First-principles data

When L12 Pd₃Sn [Pm3̄m] (+0.75% equibiaxial strain in (111)) is calculated with DFT (LDA), the volume is 15.4 Å³/atom. Measurements on unstrained Pd3Sn (Pm-3m) find a volume of 15.61 Å³/atom (diffraction).

We ran DFT (r2SCAN) on Mo₂IrRh [Pmm2] and found that its density of states within about 0.2 eV of the Fermi level is 0.700 states/eV per atom, its mean Fermi velocity is 5.410 10⁵ m/s, its Drude plasma energy (mean over directions) is 6.827 eV and its resistivity times mean free path, ρλ (mean over directions) is 6.777 10⁻¹⁶ Ω m².